First-principles data

compound, symmetry, expt., functional, remark, magnetic moment [μB per atom]
Bi3LaS6, P21/m, -, r2SCAN+rVV10, -, 0.0
BaPa2O6, P-31m, -, DFT-r2SCAN, -, 0.0
CaGd3N4, Pm-3m, -, DFT-r2SCAN, -, 2.5
Al5BLa6O24Sc4, I-4c2, -, DFT-HSE06, -, 0.0
Al2BRu2Sr, P4/mmm, -, DFT-r2SCAN, -, 0.0
BaIn2SiSe2S4, P1, -, HSE06+D3, -, 0.0
Mg8O32S7W, Cm, -, r2SCAN0, -, 0.0
AlSc, R-3m, -, DFT-r2SCAN, the magnetic order is undecided, 0.1
Ba3O2Te, Immm, -, r2SCAN+rVV10, -, 0.0
Ni3O6Te, R3, -, r2SCAN+U, -, 0.0
Ag2MgSe4Si, I-4, -, r2SCAN+rVV10, -, 0.0
Li8HfO6, R-3, -, DFT-r2SCAN, -, 0.0
AlCa4Ga7O16, Pmn21, -, DFT-r2SCAN, -, 0.0
BaFNOSr2, Pnma, -, DFT-HSE06, -, 0.0
As6Fe12K, P-31m, -, DFT-r2SCAN, -, 1.6
Ca9Ge2S8, P21/m, -, DFT-r2SCAN, -, 0.0
CVW, Pna21, -, DFT-r2SCAN, -, 0.0
C3Tc2Zr2, C2/m, -, PBE0, -, 0.0
Cu2O5Re, C2/m, -, DFT-HSE06, the magnetic order is undecided, 0.1
Li2Tl, P6/mmm, -, DFT-r2SCAN, -, 0.0
Mg3N4W, Cm, -, DFT-HSE06, -, 0.0
CsTa8Te12, P-1, -, vdW-DF-cx, -, 0.0
AuCs2In4Tl2, I4/mmm, -, r2SCAN+rVV10, -, 0.0
Ni10PoSe2Ta2Te, Amm2, -, r2SCAN+rVV10, -, 0.0
CsLa2Te5Y2, P63/mmc, -, r2SCAN+rVV10, -, 0.0
9R-BaO3Ru, -, "BaO3Ru (3C cubic perovskite, Pm-3m): saturation moment per atom 0.16 μB", DFT-r2SCAN, the magnetic order is undecided, 0.1
Al11O18Rb3, Cm, -, r2SCAN+rVV10, -, 0.0
Ti4Ge2N3, R-3m, -, DFT-r2SCAN, -, 0.0
B3O6Sb, Pa-3, -, DFT-r2SCAN, -, 0.0
BPt3, Cm, -, DFT-r2SCAN, -, 0.0
Ag3Zn, Pm-3m, -, DFT-r2SCAN, -, 0.0
PbRb8Sn3Te12, C2, -, HSE06+D3, -, 0.0